Q: What does r²SCAN's bands fitted to HSE06's (with spin-orbit coupling) give for Ag3Sn2Ge3P6 [No. 217] (temperature: 300, bands: hse06, doping: 18)?
A: The band gap of the bands used, in HSE06 with spin-orbit coupling, negative for an overlap is 0.49 eV.

Task: estimate the r²SCAN result for SiSe2 [Ibam] (carriers: electrons, per-atom: 0.1).
Answer: superconducting temperature with 0.1 electrons per atom in r2SCAN 13.5 K, superconducting temperature by anisotropic theory with 0.1 electrons per atom in r2SCAN 15.0 K, electron-phonon coupling λ with 0.1 electrons per atom in r2SCAN 1.24 and logarithmic mean energy of the phonons that couple with 0.1 electrons per atom in r2SCAN 11.8 meV

Task: estimate the HSE06 result for BaZnOSe [No. 63].
Answer: calculated least direct gap 2.96 eV, density 5.89 g/cm³ and energy above competing phases 45 meV/atom

Q: What does r²SCAN+rVV10 give for Si3B4O12 [No. 1]?
A: The bulk modulus is 24 GPa.

Q: What does r²SCAN+U give for La2NiO4 [Immm]?
A: The bulk modulus is 137 GPa.

Task: estimate the r²SCAN result for Hg3ZnS4 [I-42m].
Answer: bulk modulus 63 GPa

Q: What does r²SCAN give for Zr7NbMo [No. 146]?
A: The volume is 22 Å³ per atom.

Q: What does r²SCAN give for Li4Nd3Ge4 [No. 71]?
A: The volume is 20 Å³ per atom.
Experiment gives it a volume of 19.98 Å³/atom (200 K, diffraction).